BeCd5S4Se2 [Cm] by DFT (PBEsol) (remark: doubtful) -> static dielectric constant ε_0 10.3
GaAl₄PAs₄ [Imm2], at 6 GPa by r2SCAN meta-GGA -> static dielectric constant ε_0 10.1
LiIrSe₂ [R3̄m], -3% isotropic strain within the (112̄0) plane by DFT (PBEsol) (remark: doubtful) -> static dielectric constant ε_0 31.4
Cs5CuO2Te [P4/mmm] by DFT (PBEsol) (remark: doubtful) -> static dielectric constant ε_0 11.8
Ba₄In₂AlGaO₁₀ [Imm2] by DFT (PBEsol) -> static dielectric constant ε_0 17.9
Sr₂Y₂O₅ [C2/m] by DFT (PBEsol) -> static dielectric constant ε_0 14.6
Ag2AlInSeS3 [P1] by DFT (PBEsol) (remark: doubtful) -> static dielectric constant ε_0 10.2
BeZn₃Te₄ [P4̄3m], +0.75% isotropic strain within the (111) plane by PBEsol+D3(BJ) -> static dielectric constant ε_0 10.5
InAl₃P₂SbAs [Cm] by DFT (PBEsol) (remark: doubtful) -> static dielectric constant ε_0 13.0
monoclinic Cu₂SiS₃, -1.5% isotropic strain within the (001) plane by r2SCAN meta-GGA -> static dielectric constant ε_0 9.8
Na₃AlAsP [C2/m] by r2SCAN+D3(BJ)-ATM -> static dielectric constant ε_0 14.3
K2Ba2BiSb [P-4m2], 2 + 2 superlattice by DFT (PBEsol) (remark: doubtful) -> static dielectric constant ε_0 10.0
Rb₂CaZnF₆ [Fm3̄m] by DFT (PBEsol) -> static dielectric constant ε_0 9.3
CaSnF6 [Fm-3m], at 4 GPa by SG4 -> static dielectric constant ε_0 4.9
FrRb2Ag3As2 [R-3m], on the lattice of FrRb2Ag3P2 by r2SCAN meta-GGA -> static dielectric constant ε_0 10.4
Ba2SeH2 [Fmmm] by r2SCAN meta-GGA -> static dielectric constant ε_0 12.9
BaSeWO6 [P3] by r2SCAN meta-GGA -> static dielectric constant ε_0 15.9
Pd₂P₄S₁₁O [P2] by DFT (PBEsol) (remark: doubtful) -> static dielectric constant ε_0 10.2
BaCaY₄O₈ [F4̄3m] by r2SCAN+D3(BJ) -> static dielectric constant ε_0 13.4
MgZnTe2 [Pmc21] by r2SCAN meta-GGA -> static dielectric constant ε_0 8.8
Ga2Te5 [I4/m], +2.4% uniaxial strain along [001] by r2SCAN meta-GGA -> static dielectric constant ε_0 21.8
alpha-ZnP2 [P43212], +4.5% shear strain between [001] and [100] by DFT (PBEsol) -> static dielectric constant ε_0 11.2 [measured: unstrained ZnP2 (P21/c): static permittivity 9.1 (along a)]
KScTe₂ [R3̄m] by r2SCAN+D3(BJ)-ATM -> static dielectric constant ε_0 13.8
Al₅P₂As₃ [I4̄m2] by DFT (PBEsol) -> static dielectric constant ε_0 11.1
wurtz-kesterite copper zinc silicon sulfide, +0.75% isotropic strain within the (001) plane by DFT (PBEsol) -> static dielectric constant ε_0 9.7
K₂AuCuTe₂ [C2/m] by DFT (PBEsol) -> static dielectric constant ε_0 10.0
calcium hexafluoroplumbate [Fm3̄m], at 6 GPa by BLYP -> static dielectric constant ε_0 6.2
Ba₅Se₄Te [I4/m] by DFT (PBEsol) -> static dielectric constant ε_0 14.2
ScGaAl₂N₄ [Pmm2] by GAM -> static dielectric constant ε_0 10.9
KHI₂ [I4/mcm], +3% isotropic strain within the (001) plane by r2SCAN meta-GGA -> static dielectric constant ε_0 11.5
LuFCl₂ [C2/c], at 4 GPa by DFT (PBEsol) -> static dielectric constant ε_0 9.9
KAlSbH [R3m], under biaxial strain of +2% in the (0001) plane, other dimensions fixed by DFT (PBEsol) -> static dielectric constant ε_0 10.8